compound  space group  case  method  remark  result  lab value
cubic TiNiCo₄  F4̄3m, #216  -  PBEsol+SOC  -  net spin moment 0.90 Bohr magnetons per atom  -
TeSeO4  C2221  -  r²SCAN  -  volume 14.5 Å^3/atom  TeSeO4 (P1): volume 15.14 Å³/atom (diffraction)
orthorhombic tantalum(V) oxide  Pmmn, #59  -1% uniaxial strain along [001]  r²SCAN  -  strain energy 1.520 meV per atom; tension-positive uniaxial stress -3.963 GPa  -
Ba2In3Sn  Cm  -  PET-OMAD-S (machine-learned potential)  doubtful: it relaxed to a cell whose proportions differ from the given one's by over 8%  bulk elastic modulus 34 GPa  -